r²SCAN+SOC gives a hexagonal La3Rh2In3(10-10) slab in #189 (13.2-Å-thick slab) a computed band gap of 0.00 eV.
HSEsol predicts that a (001)-oriented slab of CaMgF4 (roughly 8 angstroms thick, using the ordered phase's crystallographic axes, outermost fluorine atoms replaced by chlorine) has a computed band gap of 6.50 eV.
HSE06 gives a monoclinic MgAuBiTe3(010) slab in #11 (8.8-Å-thick slab) a computed band gap of 1.57 eV.
HSE06 predicts that a monoclinic ordered Cd0.6Zn0.4S(100) slab in #5 (8.9-Å-thick slab) has a computed band gap of 2.30 eV.
HSE06+D3(BJ) gives monoclinic GaSnTe in #12 (remark: doubtful) a computed band gap of 0.30 eV.
PBEsol predicts that a cubic Rb3Bi(110) slab in #225 (9.5-Å-thick slab) has a computed band gap of 0.00 eV.
HISS+SOC predicts that hexagonal ScPtNiGa in #186 has a computed band gap of 0.00 eV.
HSE06 gives a rhombohedral MgY2GeO6(11-20) slab in #148 (8.1-Å-thick slab) a computed band gap of 4.97 eV.
HSE06 predicts that a monoclinic Mg2YGa4(001) slab in #15 (8.7-Å-thick slab) has a computed band gap of 0.00 eV.
TM gives Ti2MoCu in Fm-3m a computed band gap of 0.00 eV.
HSE06 gives a hexagonal GaAl5(11-20) slab in #187 (4.3-Å-thick slab) a computed band gap of 0.00 eV.
HSEsol predicts that MgSc5Cu3Ni3 in Imm2 has a computed band gap of 0.00 eV.
HSE06 gives tetragonal CsRb3Pd2H8 in #81 a computed band gap of 4.29 eV.
r²SCAN+D3(BJ) gives a sheet of BiInSb2Te6 in Pm (1 layer) a computed band gap of 0.38 eV.
HSE06 gives an orthorhombic RhCoCuAl3(010) slab in #38 (8.3-Å-thick slab) a computed band gap of 0.00 eV.
MS-PBEl predicts that monoclinic Cu2CoRhAl7 in #5 has a computed band gap of 0.00 eV.
HSE06 gives a tetragonal FePtNi2(100) slab in #139 (3.6-Å-thick slab) a computed band gap of 0.00 eV.
r2SCAN gives a trigonal CaBi2O6(11-20) slab in #162 (8.3-Å-thick slab) a computed band gap of 1.14 eV.
HISS gives the (110) surface of MnIr4 in I4/m (4.2 Å film) (remark: not the ground state) a computed band gap of 0.00 eV.
PBEsol predicts that a tetragonal CePd2Si2(100) slab in #139 (8.3-Å-thick slab) has a computed band gap of 0.00 eV. In the lab, bulk CePd2Si2 (I4/mmm) shows a band gap of 0 eV (a metal, no gap).
HSE06 gives the (010) surface of Rb2Au2SeTe in Amm2 (14.0 Å film) (remark: doubtful: the cells may differ in a second way, such as a distortion that only some of them made, so their differences needn't come from the stated change) a computed band gap of 2.57 eV.
HSE06 gives an orthorhombic PtCu(110) slab in #26 (7.9-Å-thick slab) a computed band gap of 0.00 eV.
MS-B86bl predicts that a (110) film of RhCo (about 9 Å thick ({100} on the underlying cubic axes), with Nb for the outermost Co) has a computed band gap of 0.00 eV.
optB86b-vdW predicts that tetragonal VPd in #129 has a computed band gap of 0.00 eV.
HSE06 gives a monoclinic Ag2PbBr4(110) slab in #12 (4.2-Å-thick slab) a computed band gap of 2.59 eV.
HSE06 gives a monoclinic MnCo4Pd(110) slab in #10 (6.6-Å-thick slab) a computed band gap of 0.00 eV.
HSE03 predicts that the (100) surface of CaAuCuGe2 in I-4m2 (8.5 Å film) has a computed band gap of 0.00 eV.
HSE12s predicts that a rhombohedral V2CGe(11-20) slab in #160 (4.4-Å-thick slab) has a computed band gap of 0.00 eV. Measurements on bulk V2CGe (MAX phase, P63/mmc) find a band gap of 0 eV (a metal, no gap).
HSE06 gives a tetragonal Y2NBi(100) slab in #129 (4.5-Å-thick slab) a computed band gap of 1.23 eV.
SCAN+rVV10 gives monoclinic Ga2Te3Se2 in #12 a computed band gap of 0.69 eV.
r2SCAN predicts that the (110) surface of SrLa2 in I4/mmm (5.3 Å film) has a computed band gap of 0.00 eV.
r2SCAN predicts that an orthorhombic Ti5Ru6Sb(001) slab in #71 (13.0-Å-thick slab) has a computed band gap of 0.00 eV.